formula & space group & system & measured & method & remark & maximum zone-center phonon frequency (no LO-TO splitting) [cm^-1] \\
\hline
MgCo3O4 & Pm & - & - & rigid-ion Morse (force field) & without LO-TO splitting & 610 \\
monoclinic Y2GaAlN4 & P2/m & - & - & r²SCAN & without LO-TO splitting & 629 \\
alpha-CdSO4 & Pmn21 & -1.5% equibiaxial strain in (001) & - & PET-OMAD-S (machine-learned potential) & without LO-TO splitting & 1117 \\
cubic K3Sb & Fm-3m & at 3 GPa & - & r²SCAN & without LO-TO splitting & 139 \\
4H-ZnS & - & -1.6% equibiaxial strain in (0001) & unstrained ZnS (F-43m): highest zone-centre phonon = 277.5 cm⁻¹ (16 K, Raman scattering) & PBE & without LO-TO splitting & 331 \\
tetragonal LaSnPt2 & P4/mmm & - & - & PET-MAD-S 1.6 (machine-learned potential) & without LO-TO splitting & 145 \\
tetragonal LiLaRu2O6 & P4/mmm & - & - & SevenNet-l3i5 (machine-learned potential) & without LO-TO splitting & 656 \\
AlP & Fm-3m & on the lattice of AlAs & unstrained AlP (F-43m): zone-centre TO phonon = 13.2 THz, or 440.3 cm⁻¹ & r²SCAN & without LO-TO splitting & 70 \\
monoclinic Bi4PO4Br & C2/m & - & - & MACE-MPA-0 (machine-learned potential) & without LO-TO splitting & 488 \\
Sn3GeO8 & R-3 & - & - & MACE-MPA-0 (machine-learned potential) & without LO-TO splitting & 637 \\
tetragonal HfZrN2 & P4/mmm & at the lattice parameters of HfTiN2 & - & PET-OMat-S (machine-learned potential) & without LO-TO splitting & 584 \\
tiemannite (HgSe) & - & +2.4% equibiaxial strain in (001) & unstrained HgSe (F-43m): highest zone-centre phonon = 132 cm⁻¹ (far-infrared reflectivity) & LDA & doubtful: differences from other cells or methods may come from unequal k-meshes, smearings or other settings; without LO-TO splitting & 137 \\
rhombohedral GaAlP2 & R3m & - & - & PBE & without LO-TO splitting & 426 \\
hcp Cu & P63/mmc & - & - & GFN1-xTB (tight binding) & without LO-TO splitting & 150 \\
ZrNF & F-43m & - & - & PBEsol & without LO-TO splitting & 521 \\
hexagonal WMoSe4 & P-6m2 & -0.8% equibiaxial strain in (0001) & - & rev-vdW-DF2 & without LO-TO splitting & 345 \\
trigonal Al4PN2Sb & P3m1 & - & - & SevenNet-0 (machine-learned potential) & without LO-TO splitting & 652 \\
rhombohedral Al2NP & R3m & - & - & PBEsol & without LO-TO splitting & 641 \\
hexagonal HgPb & P-6m2 & - & - & PBEsol & without LO-TO splitting & 90 \\
Fe5B2Ge & I4/mcm & - & - & PET-OMat-S (machine-learned potential) & without LO-TO splitting & 590 \\
WO3 & Pm-3m & +1% biaxial strain in the (001) plane, other dimensions held & - & PET-OMAD-S (machine-learned potential) & without LO-TO splitting & 573 \\
trigonal InB5N2Sb4 & P3m1 & - & - & MACE-MPA-0 (machine-learned potential) & without LO-TO splitting & 900 \\
4H-SiC & - & at 6 GPa & SiC (3C (zinc blende), F-43m) at ambient pressure: highest zone-centre phonon = 797.5 cm⁻¹ (292 K, FTIR reflectance) & PBEsol & without LO-TO splitting & 936 \\
B3 AlAs & - & (001)-plane biaxial strain: -3%, cell clamped out of plane & unstrained AlAs (zinc blende, F-43m): highest zone-centre phonon = 363 cm⁻¹ (Raman) & PBE & without LO-TO splitting & 374 \\
cubic InTiO3 & Pm-3m & - & - & PBE & without LO-TO splitting & 502 \\
trigonal InAlSb2 & P3m1 & +2% [11-20] uniaxial strain & - & PET-OMAD-S (machine-learned potential) & without LO-TO splitting & 296 \\
tetragonal Ga2AlPAs2 & I-4m2 & - & - & PBEsol & without LO-TO splitting & 387 \\
trigonal Cd2Zn2S3Se & P3m1 & at the lattice parameters of Mg2Zn2S3Se & - & r²SCAN & without LO-TO splitting & 355 \\
Ga7AlAs8 & P-4m2 & - & - & PBEsol & without LO-TO splitting & 380 \\
B2 NiAl & - & +2% [111] uniaxial strain & - & PBE & without LO-TO splitting & 293 \\
orthorhombic InB3N3As & Pmm2 & - & - & PBE+D3(BJ) & without LO-TO splitting & 1403 \\
FePI & Pmn21 & on the lattice of FeAsI & - & PBEsol & without LO-TO splitting & 357 \\